formula & space group & case & method & remark & result & experimental value \\
\hline
hcp Ir & P63/mmc & (10-10) surface, 7.1 Å film & r²SCAN & - & mean density of states in a window of roughly ±0.2 eV centred on E_F 1.266 states/eV per atom & - \\
epsilon-tricopper antimonide(100) surface & - & slab thickness = 6.4 Å & PW91 & - & work function φ 4.38 eV & - \\
monoclinic AlGa3N4(010) surface & Cm, no. 8 & slab thickness = 4.7 Å & LDA & - & conduction band minimum below the vacuum level 4.41 eV & - \\
MoS2 & - & Cl substituting for S in a sheet, 12.5% Cl & r²SCAN & doubtful: the moment doesn't fit the electron count, so bands are partly filled on this k-mesh & total spin magnetic moment of the cell 0.520 μ_B; maximum atom-resolved spin moment 0.184 μ_B & - \\
orthorhombic HgLa2PbSi2(010) surface & Imm2, no. 44 & slab thickness = 4.6 Å & LDA & - & mean density of states in a window of roughly ±0.2 eV centred on E_F 0.523 states/eV per atom & - \\
gold(001) surface & - & slab thickness = 6.1 Å & PBEsol & - & work function φ 5.29 eV & work function 5.47 eV (fcc, single crystal, (001) face) \\
hexagonal AlRhTh(10-10) surface & P-62m, no. 189 & slab thickness = 12.3 Å & PBEsol & - & surface energy σ 1.66 J/m² & - \\
orthorhombic NbS8VW2 & Pmm2, no. 25 & - & PBE & doubtful & spin polarization around the Fermi energy -3.69 %; maximum atom-resolved spin moment 0.233 μ_B & - \\
monoclinic GeSiW(010) surface & Cm, no. 8 & slab thickness = 4.6 Å & r²SCAN & - & work function φ 4.63 eV & - \\
Pd & Fm-3m & (110) surface, 9.8 Å film & PBE & - & mean distance to the closest neighbouring atom 2.727 Å; slab thickness between the outermost nuclei 8.195 Å; closest atom–atom distance 2.714 Å & - \\
monoclinic CoFeSi4(001) surface & C2/m, no. 12 & slab thickness = 12.9 Å & PBE & doubtful & computed electronic band gap 0.00 eV & - \\
orthorhombic Mo2TaW(010) surface & Cmm2, no. 35 & slab thickness = 4.6 Å & SevenNet-0 (machine-learned potential) & - & surface energy σ 2.48 J/m² & - \\
tetragonal GeRuTi(001) surface & P4/nmm, no. 129 & slab thickness = 12.1 Å & PBEsol & - & surface energy σ 1.04 J/m² & - \\
Al4HfZrC5 & R3m & neutral Al vacancy (site 4 of 4), 33-atom cell, from the pure elements & SevenNet-0 (machine-learned potential) & - & energy of formation 4.79 eV & - \\
monoclinic zirconium trialuminide & C2/m, no. 12 & substitutional In impurity at the Al site (site 2 of 3), sublattice concentration 1/24 & PBEsol & - & mean density of states in a window of roughly ±0.4 eV centred on E_F 0.263 states/eV per atom & - \\
tetragonal GeHf4O16Si2Sn & P-4m2, no. 115 & neutral O-site vacancy (site 1 of 4), 24-atom supercell & HSE06@PBE & - & computed widest gap in the density of states around E_F 2.586 eV; computed energy separation between the highest filled and lowest empty states 2.586 eV & - \\
hexagonal AsBeNa & P63/mmc, no. 194 & substitutional Fe impurity at the Be site, sublattice concentration 1/8 & r²SCAN & - & total spin magnetic moment of the cell 4 μ_B; maximum atom-resolved spin moment 3.244 μ_B & - \\
Ge4SeTe3 & - & 2D sheet & HSE06@PBE & - & conduction band minimum below the vacuum level 3.23 eV & - \\
orthorhombic GePt2Si(100) surface & Pmn21, no. 31 & slab thickness = 7.3 Å & SevenNet-0 (machine-learned potential) & - & surface energy σ 0.87 J/m² & - \\
cubic S3TeZn4 & P-43m, no. 215 & - & PBEsol & - & mass per unit volume 4.737 g/cm3; mean distance to the closest neighbouring atom 2.378 Å; a-axis length 5.541 Å; mean Te–neighbor distance (4 nearest neighbors) 2.546 Å; mean S–neighbor distance (4 nearest neighbors) 2.355 Å & - \\
cubic terbium nitride & Fm-3m, no. 225 & - & PBE & - & magnetic moment 3.03 μB per atom & saturation moment per atom 3.15 μB (0 K) \\
In3As2Sb & P3m1 & neutral In-on-Sb antisite, 24-atom cell, from the pure elements & LDA & doubtful: it includes the strain energy of another functional's geometry & energy of formation 0.92 eV & - \\
tetragonal silver(II) oxide & I41/a, no. 88 & - & PBEsol & - & a-axis length 6.754 Å; unit-cell parameter c 9.234 Å & a = 6.833, c = 9.122 Å (diffraction) \\
α-Ga2O3 & R-3c & (0001) surface, 6.7 Å film & HSE06@PBE & - & computed electronic band gap 4.87 eV & bulk Ga2O3 (α, corundum, R-3c): band gap 5.1 eV \\
rhombohedral Al3AsIn2Sb4(11-20) surface & R3m, no. 160 & slab thickness = 8.9 Å & PBE & - & conduction band minimum below the vacuum level 3.96 eV & - \\
tetragonal MnO4Rh2 & I41/amd, no. 141 & substitutional Fe impurity at the Mn site, sublattice concentration 1/4 & r²SCAN & - & total spin magnetic moment of the cell 1 μ_B; maximum atom-resolved spin moment 4.376 μ_B & - \\
bcc iron & Im-3m, no. 229 & - & r²SCAN & - & mean density of states in a window of roughly ±0.2 eV centred on E_F 0.736 states/eV per atom; Fermi velocity averaged over the Fermi surface 4.522 10⁵ m/s; spin polarization around the Fermi energy -66.50 %; maximum atom-resolved spin moment 2.812 μ_B & ordered moment 2.175 μB (α, for Fe, 300 K, spin moment) \\
CuInPI & R3m & (11-20) surface, 6.2 Å film & LDA & - & conduction band minimum below the vacuum level 4.50 eV & - \\
Hf3ZrCN & Amm2 & (010) surface, 3.8 Å film & PBE & - & computed electronic band gap 0.00 eV & - \\
tetragonal AlGaSb2 & P-4m2, no. 115 & - & PBE & - & bulk modulus B 48 GPa & - \\
H4MnO2Br2 & C2/m & - & HSEsol & not the ground state & magnetic moment 0.56 μB per atom & - \\
rhombohedral copper chromium disulfide(11-20) surface & R3m, no. 160 & slab thickness = 5.2 Å & r²SCAN & - & work function φ 5.21 eV & - \\